Simulation summary

With hybrid DFT (HSE06), we obtain for the neutral In_Ir defect in Ti2Ir2In (P4/mbm, No. 127) (supercell size: 40 atoms, reference: pure elements) (remark: doubtful: it includes the strain energy of another functional's geometry) an energy of formation of 1.58 eV. With DFT (r2SCAN), we obtain for Ca3Au9Sn2 (C2/m, No. 12) a lattice parameter a of 14.12 Å, a b of 10.56 Å, a lattice parameter c of 4.290 Å, a density ρ of 11.61 g/cm3, an average nearest-neighbor distance ⟨dNN⟩ of 2.855 Å and a conventional unit-cell parameter β of 107.7 deg. With DFT (r2SCAN), we obtain for Bi substituting for Si in La4SiAs2Se (P2/m) (1 in 4) (remark: doubtful: the average over energy may be far from the value at the Fermi level itself, and can even change the other way) a near-Fermi-level density of states (DOS, window half-width ≈ 0.4 eV) of 0.212 states/eV per atom. Calculations on the (110) facet of FeCo2Ni (P4mm, No. 99) (7.0 Å slab) with DFT (PBEsol) yield a magnetization M of 1.72 μ_B/atom. With DFT (PBEsol), we obtain for MnPt7Si2 (I4/mmm, No. 139) (remark: not the ground state) a near-Fermi-level density of states (DOS, window half-width ≈ 0.2 eV) of 0.436 states/eV per atom, a DOS spin polarization near EF of 10.09 %, a Voigt–Reuss–Hill shear modulus of 82.57 GPa, a modulus of elasticity (Hill average) of 221.6 GPa, a single-crystal elastic constant C11 of 325.4 GPa and a single-crystal elastic constant C12 of 206.4 GPa. Calculations on Ba3SiS5 (P-43m) with PBEsol+D4 yield an average volume per atom of 29.8 Å³ per atom. In experiments on Ba3SiS5 (Pnma), the volume is 27.44 Å³/atom (diffraction). With DFT (r2SCAN), we obtain for Ge substituting for In in Y4InSnC2 (P-6m2) (1 in 4) a lattice parameter a of 3.637 Å, a lattice parameter c of 15.81 Å, an avg. dopant–NN distance (12 neighbors) of 3.513 Å and a volume change per atom of -0.524 %. With hybrid DFT (HSE06), we obtain for the (110) facet of MnPd4Cu4 (I4/mmm, No. 139) (11.1 Å slab) (remark: doubtful: it includes the strain energy of another functional's geometry) a surface energy σ of 1.38 J m-2. With DFT (PBEsol), we obtain for a (110) slab of IrCoCuAl (about 8 Å thick, with nickel in place of the outermost aluminum) a near-Fermi-level density of states (DOS, window half-width ≈ 0.2 eV) of 1.059 states/eV per atom, a DOS spin polarization near EF of -51.45 % and a highest spin magnetic moment among all atomic sites of 1.835 μ_B. With DFT (r2SCAN), we obtain for the Ti_Sc defect in Sc2NiAl8 (P4/mmm, No. 123) (1/8 substitution) a lattice parameter a of 4.099 Å, a lattice parameter c of 10.66 Å, an avg. dopant–NN distance (12 neighbors) of 2.845 Å and a volume change per atom of -0.892 %. With MACE-MPA-0 (machine-learned potential), we obtain for Cu2AgAuGa4O8 (C2/m, No. 12) a Voigt–Reuss–Hill shear modulus of 46.88 GPa, a modulus of elasticity (Hill average) of 125.2 GPa, a largest normal-mode wavenumber at the simulation cell's Brillouin-zone center of 599.0 cm⁻¹, an alloy formation enthalpy from the R-3m parent compounds AgAu3Ga4O8 and Cu3AgGa4O8 of 5.323 meV/atom, a Poisson's ratio (Hill) of 0.335 and a longitudinal sound velocity vl (polycrystalline) of 5.112 km/s. With DFT (PBEsol), we obtain for Na3Sn2F6Cl (R-3c, No. 167) a single-crystal elastic constant C13 of 9.45 GPa, a single-crystal elastic constant C33 of 31.51 GPa, a single-crystal elastic constant C44 of 6.82 GPa and a Poisson's ratio (Hill) of 0.330.